DFT results

PBEsol gives rock-salt calcium monoselenide an atomic volume of 25.4 A^3/atom.
r2SCAN gives Al5P4As [R3m] an electron effective mass m* of 0.32 m0.
PBE gives Mg₂Cd₂Se₃Te [Cm] (under biaxial strain of -1.2% in the (001) plane) an energy difference ΔE with respect to the unstrained lattice of 1.478 meV/atom and an average in-plane normal stress (+ tensile, − compressive) of -0.637 GPa.
LDA gives Si₃C [P3̄m1] a formation energy from the elements of 0.89 eV atom⁻¹.
PBEsol gives TiHfSi [P6₃/mmc] (under biaxial strain of +1.2% in the (0001) plane) an atomic volume of 16.5 A^3/atom.
r2SCAN gives W₂SSe₃ [P3m1] (-1% [11̄00] uniaxial strain) a hole eff. mass (directional harmonic avg.) of 0.755 m0.
PBE gives BaCaOSe [P4/mmm] (under 4.5 GPa pressure) an a of 3.920 Å, a lattice constant c of 6.162 Å, a calculated density of 4.777 g/cm^3, an average nearest-neighbour interatomic distance of 2.772 Å, a shortest bond length from Ca to its first coordination sphere of 2.772 Å and a maximum distance from Ca to its first-shell neighbors of 3.081 Å.
PBE gives ScIn₃O₆ [P3̄m1] (+0.8% [112̄0] uniaxial strain) an energy difference ΔE with respect to the unstrained lattice of 0.294 meV/atom and a uniaxial stress (+ tensile, − compressive) of 0.933 GPa.
PBE gives Ag₂InGaTe₄ [Ama2] (under biaxial strain of -2% in the (001) plane) a computed energy band gap of 0.00 eV. As measured, AgGa0.5In0.5Te2 (alloy, I-42d) has a band gap of 1.12 eV (film, 295 K, optical absorption edge).
PET-OMat-S (machine-learned potential) gives RbHg₄As₃ [P4/mmm] (remark: doubtful: it relaxed to a cell whose proportions differ from the given one's by over 8%) a C44 of 5.56 GPa, a VRH Poisson's ratio of 0.407, a longitudinal sound speed in the polycrystalline material of 2.153 km s⁻¹, a shear sound speed (polycrystalline) of 0.851 km s⁻¹ and a θ_D^el of 94.84 K.
r2SCAN gives NaMnGeO₄ [Cmcm] a highest spin moment of any atom of 3.770 μ_B.
PBE+D3 gives AlBNP [P-6m2] a computed direct gap E_g,dir of 0.824 eV.
r2SCAN gives MgFBr [P63/mmc] (+1.2% uniaxial strain along [1-100]) an electron effective mass m* of 0.39 m0.
MACE-MPA-0 (machine-learned potential) gives In₃AlGa₂N₆ [P31m] (+3% [0001] uniaxial strain, lateral dimensions fixed) an energy difference ΔE with respect to the unstrained lattice of 10.91 meV/atom and a uniaxial stress (+ tensile, − compressive) of 8.380 GPa.
PET-OMAD-S (machine-learned potential) gives MoCoSi [Amm2] (+0.5% uniaxial strain along [001]) an atomic volume of 12.0 A^3/atom.
PBEsol predicts that CSi₅ [Imm2] has a DOS within ~0.2 eV of E_F of 0.076 states/eV per atom, a polycrystalline shear modulus in the Voigt-Reuss-Hill approximation of 74.39 GPa and a Hill-averaged Young's modulus of 183.9 GPa.
PBE predicts that ZrPtGe₂ [Pmn2₁] has a computed energy band gap of 0.00 eV.
AM05 predicts that TaNi₃Cu₃Ga [Pmmm] (under 12 GPa pressure) has an atomic volume of 11.4 A^3/atom.
PBEsol predicts that Hg₄SSeTe₂ [Cm] has an atomic volume of 30.8 A^3/atom.
PBEsol predicts that Pt₃PdGeSi₃ [Pm] (under biaxial strain of +3% in the (010) plane) has a DOS within ~0.2 eV of E_F of 0.268 states/eV per atom, an energy difference ΔE with respect to the unstrained lattice of 16.10 meV/atom and an average in-plane normal stress (+ tensile, − compressive) of 5.328 GPa.
SCAN predicts that α-germanium(II) telluride [R3m] (+2.4% [0001] uniaxial strain) has an energy difference ΔE with respect to the unstrained lattice of 1.956 meV/atom and a uniaxial stress (+ tensile, − compressive) of 1.028 GPa.
MACE-MPA-0 (machine-learned potential) predicts that CaSrRu₂O₆ [Amm2] (remark: without LO-TO splitting) has an ω_max(Γ) of 552 cm^-1.
PBEsol gives layered hexagonal scandium(III) nitride (starting prototype: wurtzite) a computed energy band gap of 0.31 eV. Experiment gives ScN (Fm-3m) a band gap of 0.9 eV.
LDA predicts that HfWO₄ [P4/mmm] (under biaxial strain of +3% in the (110) plane) has a DOS within ~0.2 eV of E_F of 0.814 states/eV per atom.